formula & symmetry & system & measured & functional & remark & result \\
\hline
La2GaSi2 & P4/mbm & - & - & PBEsol & - & ΔH$_f$ -0.68 eV atom⁻¹ \\
Hf4N & Pm-3m & -2.25% uniaxial strain along [001] & - & PET-OMat-S (machine-learned potential) & without LO-TO splitting & highest Γ-point phonon frequency 532 cm⁻¹ \\
MoNiRuW & Pmm2, #25 & - & - & HSE06 & - & density of states N(E) averaged over approximately E$_F$ ± 0.2 eV 0.677 states/eV per atom; mean Fermi velocity ⟨v$_F$⟩ 4.373 10⁵ m/s \\
NiAs-type MgO & P63/mmc & - & MgO (Fm-3m): thermal conductivity 60 W/(m K) (295 K) & PET-OMat-S (machine-learned potential) & - & direction-averaged lattice contribution to the thermal conductivity at 300 K 14.29 W/(m·K); in-plane (⊥ c) lattice thermal conductivity at 300 K 13.79 W/(m·K); κ$_L$ along the c axis at 300 K 15.29 W/(m·K); κ$_l$,avg (300 K, no isotope scattering) 14.62 W/(m·K) \\
Ir$_2$NbV$_5$ & P$\bar{4}$m2, #115 & - & - & PBEsol & - & average volume per atom 13.8 A^3/atom \\
Ga5PAs3Sb & R3m & on the lattice of In5PAs3Sb & - & TASK & - & theoretical energy gap 0.00 eV \\
GeTi & Cmcm, #63 & - & - & r2SCAN & - & average volume per atom 16.0 A^3/atom \\
YCuSn & P63mc & - & - & optB86b-vdW & - & ΔH$_f$ -0.67 eV atom⁻¹ \\
La$_2$MgO$_4$ & Cmce, #64 & - & - & HSE06 & - & theoretical smallest direct gap 4.855 eV \\
CoGa$_4$Ge$_4$Ni$_3$ & I$\bar{4}$2m, #121 & - & - & r2SCAN & - & ΔH$_f$ -0.18 eV atom⁻¹ \\
Cl$_4$Na$_2$Yb & I4/mmm, #139 & - & - & HSE06 & - & ΔH$_f$ -2.03 eV atom⁻¹ \\
Cd$_2$Sc & P6/mmm, #191 & - & - & HSE06 & - & theoretical energy gap 0.00 eV \\
Br$_6$Cs$_2$IrK & Fm$\bar{3}$m, #225 & - & - & r2SCAN & - & ΔH$_f$ -1.50 eV atom⁻¹ \\
HfLiPtTl & F$\bar{4}$3m, #216 & - & - & GW (G₀W₀@HSE06) & - & theoretical energy gap 1.40 eV \\
rock-salt PbSe & Fm-3m & +2.25% shear strain between [110] and [001] & - & rVV10 & - & lowest Γ-point phonon frequency excluding acoustic modes (imaginary reported as negative) 36.07 cm⁻¹ \\
Hg$_4$S$_2$SeTe & Pm, #6 & - & - & r²SCAN+D3(BJ)-ATM & - & formation energy referenced to the Amm2 phases of Hg$_4$S$_3$Te and Hg$_4$Se$_3$Te 4.274 meV per atom \\
germanium diphosphide & Pa$\bar{3}$, #205 & - & - & LDA & - & average volume per atom 17.0 A^3/atom \\
Cu$_3$Nb$_2$O$_8$ & P$\bar{1}$, #2 & - & - & rVV10 & not the ground state & total magnetic moment per atom 0.14 μ_B/atom \\
rhodium metal & R$\bar{3}$m, #166 & - & Rh (Fm-3m): bulk modulus 270.4 GPa (measurement temperature between 1 and 300 K) & r2SCAN & - & incompressibility 282 GPa \\
HfZr2S6 & C2/m & - & - & LDA (VWN) & - & theoretical energy gap 0.77 eV \\
CaCl$_2$Cs$_2$I$_2$ & I4/mmm, #139 & +3% axial strain along [100] at fixed cross-section & - & PBEsol & without LO-TO splitting & highest Γ-point phonon frequency 243 cm⁻¹ \\
Br$_4$PbSr & P4/mmm, #123 & - & - & LDA (VWN) & - & theoretical energy gap 2.34 eV \\
Hf$_2$N$_4$NbV & P3m1, #156 & - & - & r²SCAN+rVV10 & - & ΔH$_f$ -1.58 eV atom⁻¹ \\
Cu3Sb & I4/mmm & - & - & PBEsol & - & room-temperature resistivity 9.7 micro-ohm cm \\